Simulation summary

crystal, symmetry, experiment, method, volume [Å³/atom]
Zn2NF, I-42d, -, DFT (r2SCAN), 13.2
C12H4B2Br2Cl4, C2/c, "volume = 15.10 Å³/atom (173 K, diffraction)", r2SCAN+rVV10, 14.6
AsOY, Imm2, -, DFT (r2SCAN), 18.4
GaHZr, Pnma, -, DFT (r2SCAN), 13.0
AgNpTiO6, P-31c, -, DFT (r2SCAN), 13.4
LaYAsSe, R3m, -, r2SCAN+rVV10, 26.4
Rb2MoAs2O9, P-1, -, DFT (r2SCAN), 17.0
As2CsK, Amm2, -, r2SCAN+rVV10, 34.8
ZrNi4Al3, R-3m, -, DFT (r2SCAN), 13.2
Bi2PtRh, Pm, -, DFT (r2SCAN), 21.1
Sr(VO)2(PO4)2·4H2O, Cc, volume = 9.52 Å³/atom (diffraction), r2SCAN+U, 9.5
Mo2NiRh, Pmmn, -, DFT (r2SCAN), 13.7
AgCuZnSiTe4, I-4, -, r2SCAN+rVV10, 27.7
ThCo2Si2, I4/mmm, -, DFT (r2SCAN), 15.7
CoPSc, Pnma, -, DFT (r2SCAN), 13.7
CdCl6MnNa2, R3, -, r2SCAN+U, 23.7